Computed values

SnCl2 in C2/m, neutral Sn interstitial, 27-atom cell | DFT (r2SCAN) | computed widest gap near the Fermi level: 1.551 eV | computed gap between filled and empty levels: 1.551 eV [experimental value: undoped SnCl2 (Pnma): band gap = 3.9 eV]
Bi2 O5 Sr2 in P2₁/c, Sb_Bi, 1 in every 8 substituted | hybrid DFT (HSE06) | computed widest gap near the Fermi level: 3.113 eV | computed gap between filled and empty levels: 3.113 eV
Cu2 O2 Sr1 in I4₁/amd | mBEEF | computed widest gap near the Fermi level: 2.205 eV | computed gap between filled and empty levels: 2.205 eV [experimental value: band gap = 3.34 eV (polycrystal, spectroscopic ellipsometry)]
KH3Cu2P2O8F2 in C2/m | SCAN+rVV10 | computed widest gap near the Fermi level: 2.143 eV | computed gap between filled and empty levels: 1.464 eV